Pb3C2Ge [P3m1] by MACE-MPA-0 (machine-learned potential) (remark: without LO-TO splitting) → highest zone-center phonon 418 cm⁻¹
rock-salt PbSe, -1.6% [110] uniaxial strain by DFT-PBEsol (remark: without LO-TO splitting) → highest zone-center phonon 58 cm⁻¹; vs measured: unstrained PbSe (Fm-3m): zone-centre TO phonon 5.4 meV (far-infrared reflection)
NbO [Pm-3m] by DFT-PBEsol (remark: without LO-TO splitting) → highest zone-center phonon 508 cm⁻¹
fluorite-type Al2Cu [Fm-3m], +3% biaxial strain in the (001) plane by DFT-PBE (remark: without LO-TO splitting) → highest zone-center phonon 300 cm⁻¹
Ge4SSe2Te [C2/m] by PET-OMAD-S (machine-learned potential) (remark: without LO-TO splitting) → highest zone-center phonon 181 cm⁻¹
ThPt2Si2 [P4/nmm], biaxially strained by -3% in the (001) plane by DFT-PBEsol (remark: without LO-TO splitting) → highest zone-center phonon 387 cm⁻¹
galena (PbS) [Fm-3m], under biaxial strain of +1.5% in the (001) plane, other dimensions fixed by PET-OMat-S (machine-learned potential) (remark: without LO-TO splitting) → highest zone-center phonon 34 cm⁻¹; vs measured: unstrained PbS (Fm-3m): highest zone-centre phonon 65 cm⁻¹ (at 300 K)
RbO4Cl [Cmcm] by MACE-MPA-0 (machine-learned potential) (remark: without LO-TO splitting) → highest zone-center phonon 1022 cm⁻¹
ZrSiC2 [P-4m2] by SevenNet-0 (machine-learned potential) (remark: doubtful: it relaxed to a cell whose proportions differ from the given one's by over 8%; without LO-TO splitting) → highest zone-center phonon 655 cm⁻¹
ZrSiO4 [F-43m] by PET-MAD-S 1.6 (machine-learned potential) (remark: without LO-TO splitting) → highest zone-center phonon 1051 cm⁻¹; vs measured: ZrSiO4 (zircon, tetragonal, I41/amd): highest zone-centre phonon 1008 cm⁻¹ (Raman spectroscopy)
GaAs, -1% [001] uniaxial strain by Tersoff (force field) (remark: without LO-TO splitting) → highest zone-center phonon 352 cm⁻¹; vs measured: unstrained GaAs (F-43m): highest zone-centre phonon 268.2 cm⁻¹ (far-infrared ellipsometry)
HfTi2N3 [P-3m1] by PET-OMat-S (machine-learned potential) (remark: without LO-TO splitting) → highest zone-center phonon 543 cm⁻¹
perovskite KNiF3 [Pm-3m], -0.8% biaxial strain in the (001) plane by RPBE (remark: doubtful; without LO-TO splitting) → highest zone-center phonon 391 cm⁻¹; vs measured: unstrained KNiF3 (Pm-3m): highest zone-centre phonon 447.5 cm⁻¹ (infrared reflectivity fit)
Ti3Ta5C4 [P3m1] by PET-MAD-S 1.6 (machine-learned potential) (remark: without LO-TO splitting) → highest zone-center phonon 653 cm⁻¹
AlCl3, 2D sheet by DFT-PBEsol (remark: without LO-TO splitting) → highest zone-center phonon 490 cm⁻¹
Sr2SnZrS2O4 [I4/m] by MACE-MPA-0 (machine-learned potential) (remark: without LO-TO splitting) → highest zone-center phonon 555 cm⁻¹